Computed values

Q: What does PET-OMat-S (machine-learned potential) give for rubidium auride in Pm-3m?
A: The mean atomic volume is 37.0 Å3/atom.
As measured, it has a volume of 34.64 Å³/atom (diffraction).

Q: What does PBE give for Li2PdO2 in Immm?
A: The a-axis length is 3.025 Å, the unit-cell parameter b is 3.796 Å, the c-axis length is 9.255 Å, the density is 4.760 g/cm^3, the average nearest-neighbor distance is 1.971 Å and the d_min(O–first shell) is 1.949 Å.
In experiments on it, a = 2.975, b = 3.74, c = 9.354 Å (diffraction, on the paper's own axes) and the density is 4.85 g/cm³ (Li2CuO2 type, single crystal, X-ray density, single-crystal X-ray diffraction).

Task: estimate the rev-vdW-DF2 result for CaHfAs2 in R-3m.
Answer: bulk modulus K 75 GPa

Q: What does rVV10 give for SbNbSe4 in P-6m2?
A: The lowest Γ-point phonon frequency excluding acoustic modes (imaginary reported as negative) is 10.15 cm^-1.

Task: estimate the LDA result for SnCSiO6 in P2.
Answer: ΔE_f -1.88 eV/atom

Task: estimate the PBEsol result for ordered AlAs0.5Sb0.5 in P-4m2 (-1% uniaxial strain parallel to [100]).
Answer: hole effective mass (harmonic mean over directions) 0.188 m0, ΔE vs. the undeformed cell 0.781 meV per atom and applied uniaxial stress (σ > 0 for tension) -0.916 GPa

Q: What does WC+SOC give for Ag2MgPb in P6_3/mmc?
A: The electronic DOS in a window of about ±0.2 eV centered on the Fermi energy is 0.266 states/eV per atom.

Task: estimate the SevenNet-l3i5 (machine-learned potential) result for InAlO3 in Pm-3m.
Answer: lowest Γ-point phonon frequency excluding acoustic modes (imaginary reported as negative) -181.2 cm^-1